{"formula": "Mg3ZnSe4", "sg": "Pmn21", "case": "temperature: 300", "xc": "r2SCAN", "lattice thermal conductivity along c at 300 K by the Boltzmann equation in r2SCAN [W/(m K)]": 12.51}
{"formula": "KPt2Se3", "sg": "R-3m", "xc": "phonons at Γ and the response to a field (r2SCAN+rVV10)", "static permittivity, as AMSET was given it": 11.1, "polar phonon's effective energy [meV]": 16}
{"formula": "In6Se7", "sg": "P21/m", "xc": "HSEsol", "computed least direct gap [eV]": 0.28, "density [g/cm³]": 6.28, "energy above competing phases [meV/atom]": 36, "experiment": "smallest direct gap 0.81 eV (20 K, microthermoreflectance)"}
{"formula": "ScTa4C5", "sg": "R-3m", "xc": "r2SCAN", "computed band gap [eV]": 0.0}